DFT results

* Ra2ZrSi2O8 [C2/m]: r²SCAN volume 16.9 Å^3/atom
* K2CdZn2GeTe6 [C2/c]: r²SCAN volume 34.8 Å^3/atom
* alpha-GeSe [Pnma]: optB86b-vdW volume 23.7 Å^3/atom [experiment: volume = 22.57 Å³/atom (diffraction)]
* monoclinic GeV₃O₉ [Cc, monoclinic]: r²SCAN+U volume 14.6 Å^3/atom
* Ag2BeSiSe4 [I-4]: r²SCAN volume 22.3 Å^3/atom
* rhombohedral MoO₂ (molybdenum dioxide) [R3m, rhombohedral]: r²SCAN+rVV10 volume 11.2 Å^3/atom [experiment: MoO2 (P21/c): volume = 10.96 Å³/atom (diffraction)]
* Bi2MnO4 [P42/mbc]: r²SCAN+U volume 17.1 Å^3/atom
* monoclinic Hg₃Cd₅As₄Br₄ [P2/m, monoclinic]: r²SCAN+rVV10 volume 28.9 Å^3/atom
* monoclinic Sc₅GeTe₅ [C2/m, monoclinic]: r²SCAN+rVV10 volume 26.2 Å^3/atom
* orthorhombic HgCdAs₂P₂ [C222, orthorhombic]: r²SCAN+rVV10 volume 23.2 Å^3/atom
* w-boron nitride [P6₃mc, hexagonal]: r²SCAN+rVV10 volume 5.9 Å^3/atom [experiment: BN (F-43m): volume = 5.91 Å³/atom (diffraction)]
* YO [R-3m]: r²SCAN volume 18.1 Å^3/atom
* monoclinic BeCdZn₂P₄ [Pc, monoclinic]: r²SCAN volume 17.2 Å^3/atom
* rhombohedral Pb₂Pt₃O₈ [R3̄m, rhombohedral]: r²SCAN volume 14.8 Å^3/atom
* tetragonal CuCdZnAlTe₄ [I4̄, tetragonal]: r²SCAN volume 29.5 Å^3/atom
* B1 strontia: r²SCAN volume 17.2 Å^3/atom [experiment: volume = 17.01 Å³/atom (diffraction)]
* orthorhombic Ta₃B₄ [Immm, orthorhombic]: r²SCAN volume 10.3 Å^3/atom [experiment: volume = 10.30 Å³/atom (diffraction)]
* orthorhombic In₅AsP₄ [Cmc2₁, orthorhombic]: r²SCAN+rVV10 volume 26.0 Å^3/atom
* rhombohedral BiSbS₃ [R3m, rhombohedral]: r²SCAN volume 26.4 Å^3/atom
* KMo3S3 [P63/m]: r²SCAN volume 21.5 Å^3/atom
* triclinic GaAl₃S₆ [P1, triclinic]: r²SCAN volume 21.9 Å^3/atom
* tetragonal Be₂SiSe₄ [I4̄2m, tetragonal]: r²SCAN volume 20.3 Å^3/atom
* orthorhombic YPdGe₂ [Cmcm, orthorhombic]: r²SCAN+rVV10 volume 19.1 Å^3/atom
* cubic BeAl₃ [Pm3̄m, cubic]: GGA-PBEsol volume 14.4 Å^3/atom
* orthorhombic LaNiC₂ (lanthanum nickel carbide) [Amm2, orthorhombic]: r²SCAN volume 13.9 Å^3/atom
* monoclinic LiAlSi₇As₂ [C2/m, monoclinic]: r²SCAN volume 20.9 Å^3/atom
* rhombohedral SiS₂F₁₂ [R3̄, rhombohedral]: r²SCAN+rVV10 volume 12.9 Å^3/atom
* tetragonal MgZnS₂ [I4̄2d, tetragonal]: HSE volume 21.4 Å^3/atom
* hexagonal Sc₃Os₃Ge₂B [P6̄2m, hexagonal]: r²SCAN volume 14.8 Å^3/atom
* tetragonal Nb₂MoAl [P4₂/mmc, tetragonal]: r²SCAN volume 16.6 Å^3/atom
* tetragonal Ti₄MoC₅ [I4/m, tetragonal]: GGA-PBEsol volume 9.9 Å^3/atom
* tetragonal LiCu₂VSe₄ [P4̄2m, tetragonal]: HSE volume 24.7 Å^3/atom